Simulation summary

Formula & Space group & Case & expt. & Theory & Remark & Result \\
\hline
hexagonal RhSb & P63/mmc & - & - & MACE-MPA-0 (machine-learned potential) & without LO-TO splitting & ω_max(Γ) 182 cm⁻¹ \\
hexagonal AuIrO2 & P63/mmc & - & - & SevenNet-l3i5 (machine-learned potential) & - & mean atomic volume 13.9 A^3/atom \\
Hf3Ni2IrCu3Al3 & Imm2 & - & - & r2SCAN+rVV10 & - & calculated VBM–CBM gap 0.00 eV \\
CaHgNi4 & F-43m & - & - & DFT (r2SCAN) & doubtful: the cells may be in different spin or electronic states, so their differences needn't come from the stated change & mean atomic volume 14.2 A^3/atom \\
monoclinic ScSbO3 & C2/m & - & - & DFT (PBEsol) & - & lowest optical-branch frequency at the BZ center (negative for an imaginary mode) -113.1 cm⁻¹; average ε_∞ 5.797; directionally averaged long-wavelength refractive index 2.408 \\
delafossite CuGaO2 & R-3m & ε_biax = +1% in the (10-10) plane, all other strains zero & unstrained CuGaO2 (R-3m): band gap 2.55 eV (powder, optical absorption) & hybrid DFT (HSE06) & - & calculated VBM–CBM gap 2.29 eV \\
triclinic CuNb2S5O & P1 & uniaxially strained by +4.5% along [010] & - & DFT (PBEsol) & - & calculated VBM–CBM gap 0.00 eV \\
TiNiGe & Pnma & +0.75% biaxial strain in the (001) plane & - & rev-vdW-DF2 & - & energy difference ΔE with respect to the unstrained lattice 1.188 meV atom⁻¹; half-trace of the in-plane stress tensor (compression negative) 1.935 GPa \\